{"formula": "β-silicon nitride", "sg": "P63/m, No. 176", "case": "sheared by +4.5% between the [1-100] and [11-20] axes", "measured": "unstrained Si3N4 (Fd-3m): band gap = 5.05 eV", "xc": "HSE06@PBE", "calculated Eg (direct) [eV]": 5.949}